DFT results

C₁₂H₁₀Cl₂HgN₂O₄ (P1̄) (-3% biaxial strain parallel to (001)) was studied in HSE06+D3, where its calculated smallest valence-to-conduction band gap at the same k-point equals 3.710 eV. Within GGA-PBEsol, La3YLu2O9 (P3m1) (+1.5% uniaxial strain along [0001], other dimensions held) is found to have a calculated smallest valence-to-conduction band gap at the same k-point of 3.829 eV. Li₂ZnTi₃O₈ (P2₁3) (+1.6% biaxial strain parallel to (001)) was studied in r2SCAN50, where its calculated smallest valence-to-conduction band gap at the same k-point equals 8.445 eV. Within HSE06+D3(BJ), Sn2Pt2S6TeSe (P1) is found to have a calculated smallest valence-to-conduction band gap at the same k-point of 1.420 eV and a harmonic mean of the directional hole effective masses of 0.451 m_e. Within r2SCANh, HfV₂WO₁₀ (P4) (under 10 GPa pressure) is found to have a calculated smallest valence-to-conduction band gap at the same k-point of 2.154 eV and a 50th-percentile optical transition energy of 6.883 eV. Within r2SCAN+D3(BJ), C₂₈H₁₈N₂O₂ (P2₁/c) (under 4.5 GPa pressure) is found to have a calculated smallest valence-to-conduction band gap at the same k-point of 0.162 eV. When C28H18N2O2 (P21/c) is measured, the optical gap is 1.7 eV (film, UV-vis absorption edge). Within HSE, Cd₂Ga₂O₅ (R3m) (shear strain of +1.8% between the [0001] and [112̄0] directions) is found to have a calculated smallest valence-to-conduction band gap at the same k-point of 1.350 eV. Within mBEEF, InBrI₂ (P1̄) (under 4 GPa pressure) is found to have a calculated smallest valence-to-conduction band gap at the same k-point of 1.463 eV. CsScS₂ (P6₃/mmc) (under 1.5 GPa pressure) was studied in DD-RSH-CAM, where its calculated smallest valence-to-conduction band gap at the same k-point equals 4.192 eV. BiAsTe₃ (R3m) was studied in rVV10 (remark: doubtful: the gap is so narrow that the bands may be crossed or inverted), where its calculated smallest valence-to-conduction band gap at the same k-point equals 0.144 eV. Within GW (G0W0@HSE06), CsAlS2 (C2/c) (-0.75% uniaxial strain along [010]) is found to have a calculated smallest valence-to-conduction band gap at the same k-point of 5.686 eV. Within HISS+SOC, Y3Sc3Al2N8 (R3m) is found to have a calculated smallest valence-to-conduction band gap at the same k-point of 2.424 eV. Within r2SCAN+D3(BJ), BeZnSeTe (Pmm2) ((010) biaxial strain, ε_∥ = -3%, ε_⊥ = 0) is found to have a calculated smallest valence-to-conduction band gap at the same k-point of 1.664 eV. C₈H₄As₂ (P2₁/c) (under 4.5 GPa pressure) was studied in MVS (remark: doubtful: the gap is so narrow that the bands may be crossed or inverted), where its calculated smallest valence-to-conduction band gap at the same k-point equals 0.184 eV. Cs₂PbF₂Br₄ (C2/m) was studied in LAK, where its calculated smallest valence-to-conduction band gap at the same k-point equals 1.685 eV. Within HSE06+D3, Cl (Cmce) (+0.75% uniaxial deformation along [100]) is found to have a calculated smallest valence-to-conduction band gap at the same k-point of 4.386 eV, an elastic strain energy of -0.077 meV atom⁻¹ and an applied uniaxial stress (σ > 0 for tension) of 0.052 GPa.